{"formula": "YScGeO5", "sg": "C2/c", "case": "(11-2) surface, ending in O over O and O, from the bulk band edges", "xc": "r2SCAN", "ionization energy [eV]": 6.8}
{"formula": "wurtzite beryllium selenide", "case": "substitutional Li on the Be site, in the growth environment that most promotes this defect", "xc": "r²SCAN with HSE06 band edges", "remark": "further charges may be stable", "defect formation enthalpy with the Fermi energy at midgap [eV]": -0.38}
{"formula": "Cs3B6H12Se4Br", "sg": "P63mc", "case": "(10-10) surface, ending in 2 H over Se, B, half a plane of H, B2H2 and Se", "xc": "r2SCAN", "perpendicular relaxation of the outermost hydrogen atoms away from the slab's central plane [angstrom]": -0.03}
{"formula": "rhombohedral perovskite lanthanum aluminate", "case": "defect pair of substitutional N on the O site and an Al-site vacancy", "xc": "HSE06", "binding energy of the complex (> 0 is attractive) for N_{O}^{•••} + V_{Al}′′ → (N_{O}-V_{Al})^{•} [eV]": 5.37, "binding energy of the complex (> 0 is attractive) for N_{O}^{×} + V_{Al}′′′ → (N_{O}-V_{Al})′′′ [eV]": -0.10, "binding energy of the complex (> 0 is attractive) for N_{O}′ + V_{Al}′′′ → (N_{O}-V_{Al})′′′′ [eV]": -0.99}
{"formula": "LaV0.5Ti0.5O3", "sg": "Pnma", "case": "random alloy", "xc": "r²SCAN+U", "mean absolute spin magnetic moment within Ti atomic spheres [μB]": 0.06, "mean absolute spin magnetic moment within V atomic spheres [μB]": 1.98}
{"formula": "Sn2NiBaGe", "sg": "I4mm, no. 107", "case": "(001) face, outermost layer Ba, subsurface Ge and, on the other side, outermost layer Ni, subsurface 2 Sn", "xc": "r2SCAN", "average surface formation energy [J/m2]": 0.83, "mean direction-averaged surface stress (tensile positive) [N/m]": -0.1}
{"formula": "ZrHf7O16", "sg": "P1, no. 1", "case": "V_{O} migration, ion charge: -2, path: the easiest that leads in all three directions", "xc": "r²SCAN on a learned potential's paths", "energy barrier for 3D migration [eV]": 0.81}
{"formula": "L10 iron palladium", "case": "(101) face, outermost layer FePd, subsurface FePd", "xc": "r2SCAN", "sphere-integrated magnetisation of the outermost palladium atoms [μB]": 0.31, "sphere-integrated magnetisation of the outermost iron atoms [μB]": 3.26}
{"formula": "TlZnPO4 (thallium zinc phosphate)", "sg": "P21, no. 4", "case": "(101) face, outermost layer O, subsurface Tl2O, from the bulk band edges", "xc": "r2SCAN", "E_vac − E_CBM [eV]": 2.2}
{"formula": "BiFeO3 (bismuth ferrite)", "sg": "P4mm, no. 99", "measured": "BiFeO3 (R3c): volume = 12.36 Å³/atom (296 K, diffraction)", "xc": "r²SCAN+U", "atomic volume [A^3/atom]": 13}
{"formula": "Zn4B6O13", "sg": "I-43m, no. 217", "case": "substitutional C on the O site, 2a position with (x, y, z) = (0, 0, 0)", "xc": "r²SCAN with HSE06 band edges", "remark": "further charges may be stable", "N_unpaired (q = +4)": 0.00, "N_unpaired (q = +3)": 1, "N_unpaired (q = +2)": 0.00, "N_unpaired (q = 0)": 2, "N_unpaired (q = -1)": 1, "N_unpaired (q = -2)": 0.00}
{"formula": "ZnPt3Sr2Ge4", "sg": "P-4m2, no. 115", "case": "(100) face, outermost layer SrPt2Ge2, subsurface SrPtZnGe2", "xc": "r2SCAN", "work function φ [eV]": 3.9}
{"formula": "Hf2MgO5", "sg": "Cmcm, no. 63", "case": "antisite Hf on the Mg sublattice", "xc": "HSE06", "remark": "further charges may be stable", "ε(−2/−4) − Ev [eV]": 6.42, "Ec − ε(−2/−4) [eV]": 0.03}
{"formula": "w-boron nitride", "case": "interstitial H", "xc": "r²SCAN with HSE06 band edges", "remark": "further charges may be stable", "ZPL position for hole capture by a center of charge -1 [eV]": 3.70, "lattice relaxation energy for hole capture by the -1 charge state [eV]": 1.75, "⟨ħω⟩ (h⁺ capture, initial q = -1) [meV]": 102, "lower limit of the Huang-Rhys parameter for hole capture at q = -1": 17.2, "classical barrier for nonradiative hole capture in charge state -1 [eV]": 0.54, "PL peak position for radiative hole capture by the -1 charge state [eV]": 1.95}
{"formula": "anatase titanium dioxide", "case": "N_{i} diffusion, charge state -1", "xc": "r2SCAN", "remark": "this method missed its lab check", "migration barrier in the (0 0 1) plane [eV]": 2.04}
{"formula": "L12 GaNi3", "case": "(110) face, outermost layer half a layer of NiGa, subsurface 2 Ni", "xc": "r2SCAN", "perpendicular relaxation of the outermost gallium atoms away from the slab's central plane [angstrom]": -0.06, "perpendicular relaxation of the outermost nickel atoms away from the slab's central plane [angstrom]": -0.16}